Calculated properties

| Formula | Space group | System | Method | Remark | Result | experimental value |
|---|---|---|---|---|---|---|
| FeCo2Ni2 | R3m | (0001) in-plane biaxial strain of -1.5% | HSEsol | - | calculated band gap 0.0 eV | - |
| La2PtLi | Pmc2_1 | - | r²SCAN | - | density of states within about 0.2 eV of the Fermi level 0.904 states/eV per atom | - |
| rocksalt SnS | - | pressure: 1.5 GPa | r²SCAN | - | volume 24 Å³ per atom | SnS (Fm-3m) at ambient pressure: volume 24.39 Å³/atom (diffraction) |
| Ag7Cu | Cmmm | - | HISS | - | density of states within about 0.2 eV of the Fermi level 0.212 states/eV per atom | - |
| Rb2CaZn2S4 | C2/m | - | DFT-LDA | - | volume 23 Å³ per atom | - |
| Ta3Pb | I-42m | - | HISS | - | volume 20 Å³ per atom | - |
| Ti2MoS2Se4 | P3m1 | - | r2SCAN+rVV10 | - | volume 21 Å³ per atom | - |
| Mg2GdAg | I4/mmm | pressure: 3 GPa | HSE | - | magnetic moment 0.0 μB per atom | - |
| KGa6 | Pm-3m | - | r2SCAN+D3(BJ) | doubtful | density of states within about 0.2 eV of the Fermi level 0.340 states/eV per atom | - |
| CdZnSSe | P63mc | +2% biaxial strain in the (10-10) plane | r²SCAN | - | calculated band gap 1.5 eV | Cd0.5Zn0.5S0.5Se0.5 (wurtzite, P63mc): band gap 2.43 eV (film, 300 K, optical transmission) |
| SrPtGe | P2_13 | - | DFT-LDA | - | volume 23 Å³ per atom | - |
| ordered Cd0.5Zn0.5Se0.75Te0.25 | C2 | - | r²SCAN | - | formation energy -0.7 eV per atom | - |
| RhAg6 | I4/mmm | - | GGA-PBEsol | - | volume 16 Å³ per atom | - |
| Nb2MoSiGe5 | C2 | - | r²SCAN | - | mean distance from the Mo site to its 10 nearest neighbours 2.750 Å | - |
| BaLa2Fe | R-3m | - | PET-OMat-S (machine-learned potential) | - | volume 37 Å³ per atom | - |
| L12 PtCo3 | - | - | r²SCAN | - | magnetic moment 1.6 μB per atom | - |
| La3Mg4Sc | P4/mmm | - | SevenNet-l3i5 (machine-learned potential) | - | volume 29 Å³ per atom | - |
| Mn3Al | P63/mmc | - | GGA-PBEsol | not the ground state | magnetic moment 0.8 μB per atom | - |
| NbRu2Cu3Al2 | P3m1 | - | GGA-PBEsol | - | density of states within about 0.2 eV of the Fermi level 0.421 states/eV per atom | - |
| KLiNb2S6 | R3 | +3% biaxial strain in the (10-10) plane | GGA-PBEsol | - | hole mass (harmonic mean over directions) 0.668 m_e; energy relative to the unstrained cell 6.284 meV/atom; mean in-plane stress, positive in tension 1.348 GPa | - |
| ordered Cs2KSb0.5P0.5 | P-6m2 | - | GGA-PBEsol | - | volume 44 Å³ per atom | - |
| SrPbTe2 | P4/mmm | - | WC | - | volume 35 Å³ per atom | - |
| YAgSe2 | P-42_1m | - | r²SCAN | - | hole mass (harmonic mean over directions) 0.556 m_e; shear modulus (Hill average) 28.23 GPa; Young's modulus (Hill average) 73.03 GPa; elastic constant C11 92.31 GPa; elastic constant C12 45.58 GPa | - |
| Fe2PtAl3 | P4/mmm | +1% uniaxial strain along [100] | SOGGA | - | volume 12 Å³ per atom | - |
| Al3In2N2Sb3 | Cm | - | HSE | - | calculated band gap 0.0 eV | - |
| NiTa2Br12 | P-1 | - | MS-PBEl | - | largest spin moment on one atom 1.508 μB | - |
| SrTiV2O8 | P-3m1 | (11-20) in-plane biaxial strain of +2.4% | r²SCAN | - | energy relative to the unstrained cell 6.143 meV/atom; mean in-plane stress, positive in tension 2.951 GPa | - |
| BaIrSnO6 | P312 | - | GGA-PBEsol | - | magnetic moment 0.3 μB per atom | - |
| Pt5Ni7 | Pmmm | - | MEAM (force field) | without LO-TO splitting | highest zone-center phonon 253 cm⁻¹ | - |
| C5H4I2OS2 | C2/c | - | HSE06+D3(BJ) | - | calculated smallest direct gap 2.956 eV; hole mass (harmonic mean over directions) 0.852 m_e; shear modulus (Hill average) 7.53 GPa; Young's modulus (Hill average) 18.73 GPa; Poisson's ratio (Hill average) 0.244 | - |
| C6H12N2O8 | P-1 | pressure: 6 GPa | TASK | - | calculated band gap 4.4 eV | - |
| SnMn2SeS2 | C2/m | - | PET-OMat-S (machine-learned potential) | not the ground state | formation energy -0.4 eV per atom | - |